First-principles data

At the r2SCAN level, Ag2HgSnTe2S2 (space group C2) shows a volume of 29 Å³ per atom.
At the r2SCAN level, Bi12In3TiO28 (space group P1) shows a shear modulus of 48 GPa and a Young's modulus of 126 GPa.
According to r2SCAN+U, CrTiO3(OH) (space group Pmc21) has a volume of 10 Å³ per atom.
At the HSE06 level, Bi7PtSb24S48 (space group P1) shows a calculated band gap of 1.3 eV.
In the lab, Bi2(SO4)3 (phase not stated) shows a formation enthalpy of -2544.3 kJ/mol (298 K). According to r2SCAN+rVV10, bismuth(III) sulfate (space group C2/c) has a formation energy of -1.5 eV per atom.
According to HSE06, TlCaF3 (space group R3m) has a calculated band gap of 5.7 eV.
At the r2SCAN level, the (102) MgAl2SiN4 surface (space group I-42m) shows an ionization potential of 5.2 eV.
At the r2SCAN level, Sc16NiCu32Ga15 (space group Im-3m) (no spin) shows a formation energy of -0.4 eV per atom.
According to r2SCAN+rVV10, a neutral Mg vacancy in Mg4CdSe5 (space group P3m1) (Mg-rich) has a formation energy of 5.4 eV.
Measurements on La2NiO4 (I4/mmm) find a volume of 13.61 Å³/atom (diffraction). At the r2SCAN level, high-temperature tetragonal La2NiO4 (no spin) shows a volume of 14 Å³ per atom.
According to r2SCAN, uranium tetraaluminide (space group Imma) has a volume of 19 Å³ per atom.
In the lab, Gd2O3 (C2/m) shows an optical gap of 5.1 eV (roughly, at an unstated temperature, by electron energy-loss spectroscopy, on a thinned polycrystal). According to HSE06, monoclinic Gd2O3 (space group C2/m) has a calculated band gap of 5.3 eV.